Computed values

At the PBEsol level, the neutral point defect V_P (next to 3 Ga and 1 In) in ordered In0.5Ga0.5P [P3m1] (36 atoms per supercell, pure elements as reference) (remark: doubtful) shows a defect formation energy of 2.74 eV. According to PBE, the (010) surface of TiGeSi [C2/c] (4.2 Å film) (remark: doubtful: it includes the strain energy of another functional's geometry) has a surface energy of 1.40 J/m². According to PBEsol, MgZnSe2 [R3m] has a lattice constant a of 4.085 Å, a lattice constant c of 20.11 Å, a density of 4.245 g/cm³, a mean distance to the nearest neighbour of 2.472 Å and a mean distance from Se to its 4 nearest neighbours of 2.506 Å. At the PBE level, Ru2RhPt [Pmm2] (remark: doubtful: it includes the strain energy of another functional's geometry) shows an energy of formation of 0.08 eV per atom. According to r2SCAN, RuNiGe2(100) [P2_1] (slab thickness = 9.5 Å) (remark: doubtful: it includes the strain energy of another functional's geometry) has a surface energy of 1.56 J/m². At the LDA level, the point defect Al_Fe in CdFe2O4 [I4_1/amd] (on 1 of 8 sublattice sites) (remark: doubtful: the moment doesn't fit the electron count, so bands are partly filled on this k-mesh) shows a theoretical gap between filled and empty levels of 0.000 eV. According to PET-OMat-S (machine-learned potential), the point defect Ge_Si in SiO2 [I-4] (on 1 of 12 sublattice sites) has a substitution energy of 3.69 eV. According to PET-OMat-S+D3(BJ) (machine-learned potential), the neutral point defect V_N (next to 1 In, 3 Sc and 2 Y) in YSc2InN4 [I-4m2] (32 atoms per supercell, pure elements as reference) has a defect formation energy of 3.09 eV. At the PBEsol level, Cu3Sn [P63/mmc] shows a volume of 13.8 Å³ per atom. Experimentally, Cu3Sn (Cmcm) has a volume of 14.29 Å³/atom (293 K, diffraction). At the r2SCAN+rVV10 level, Zr2N(001) [P4_2/mnm] (slab thickness = 4.9 Å) shows a density of states within about 0.2 eV of the Fermi level of 0.904 states/eV per atom. At the PBEsol level, ScInGaAlO6 [R3] shows an elastic constant C44 of 86.44 GPa, a highest zone-centre vibration of the computed cell of 666.5 cm⁻¹, an energy of mixing from ScIn2AlO6 and ScGa2AlO6 in the R3 structure of 23.41 meV/atom, a Poisson's ratio (Hill average) of 0.302, a longitudinal speed of sound in a polycrystal of 7.610 km/s and a transverse speed of sound in a polycrystal of 4.054 km/s. According to PBEsol, AsSbSeTe2 [Imm2] has an energy of formation of 0.04 eV per atom. At the r2SCAN+D3(BJ) level, the point defect Sn_Sb (4-fold site) in ordered In0.75Ga0.25As0.5Sb0.5 [Pm] (25% Sn-doped) shows a density of states within about 0.4 eV of the Fermi level of 0.355 states/eV per atom. According to r2SCAN, Fe4Pt5Ni7 [P-4m2] has a density of states within about 0.4 eV of the Fermi level of 0.589 states/eV per atom, a spin polarisation near the Fermi level of -55.94 % and a largest spin moment on one atom of 3.362 μB. According to PBEsol, ScInO3 [R32] has a volume of 12.2 Å³ per atom. At the PBE level, the neutral point defect V_Sb (next to 3 Al and 1 Ga) in GaAl2Sb3 [P3m1] (supercell of 24 atoms) (remark: doubtful) shows a net spin moment of the cell of 0.195 μB and a largest spin moment on one atom of 0.011 μB. At the PBE level, Ni(111) (slab thickness = 6.1 Å) shows a net moment of 0.68 μB per atom. At the LDA level, bcc In shows a density of states within about 0.2 eV of the Fermi level of 0.474 states/eV per atom and a mean Fermi velocity of 14.55 10⁵ m/s. At the PBE level, the neutral point defect Al_i in GaAl5N6 [Cm] (supercell of 36 atoms) shows a largest shift of a host atom of 1.187 Å. At the PBE level, F substituting for N in Ti3CN2 [P-3m1] (1 in 8) shows a lattice constant a of 3.047 Å, a lattice constant c of 7.439 Å, a mean distance from the doped site to its 6 nearest neighbours of 2.309 Å and a change in volume per atom of 1.837 %. At the AM05+U level, ScLaBiFeO6 [R3] (remark: not the ground state) shows a net moment of 0.50 μB per atom. At the PET-OMAD-S (machine-learned potential) level, W3GeSi5 [Fmm2] shows an energy of formation of -0.36 eV per atom. According to LDA, the neutral point defect Ni_In in Ni3InBi [P-6m2] (30 atoms per supercell, pure elements as reference) (remark: doubtful: it includes the strain energy of another functional's geometry) has a defect formation energy of 2.74 eV. At the SevenNet-0 (machine-learned potential) level, the point defect Ti_Sc in double perovskite Ba2ScNbO6 (on 1 of 4 sublattice sites) shows a substitution energy of 1.05 eV. At the MACE-MPA-0 (machine-learned potential) level, Al substituting for Zn in a sheet of ZnGa2S4 (1 in 4) shows a substitution energy of -1.66 eV. At the PBE level, Ru(0001) (slab thickness = 4.3 Å) shows a work function of 5.02 eV. In the lab, it shows a work function of 5.51 eV ((0001) face). According to PBE, rutile ZnF2(001) (slab thickness = 4.8 Å) has a mean distance to the nearest neighbour of 1.899 Å, a distance between the film's outermost nuclei of 3.247 Å and a shortest distance between two atoms of 1.874 Å. At the PBEsol level, the neutral point defect V_Na in NaAg2 [Fd-3m] (24-atom cell, Ag-rich growth conditions) (remark: doubtful: it includes the strain energy of another functional's geometry) shows a defect formation energy of 1.54 eV. At the PBE+D3(BJ) level, TaWS3Se [P3m1] (remark: doubtful) shows a density of states within about 0.4 eV of the Fermi level of 0.339 states/eV per atom. According to LDA, FeNiTlTeS [C222_1] (remark: not the ground state; doubtful: it includes the strain energy of another functional's geometry) has an energy of mixing from FeNiTlS2 and FeNiTlTe2 in the I-4m2 structure of 17.34 meV/atom. At the SevenNet-0 (machine-learned potential) level, HfSiC2(11-20) [P3m1] (slab thickness = 5.0 Å) shows a surface energy of 2.14 J/m². At the rev-vdW-DF2 level, a sheet of InGaS2 [R3m] (1 layer) (remark: doubtful) shows an electron affinity of 4.62 eV.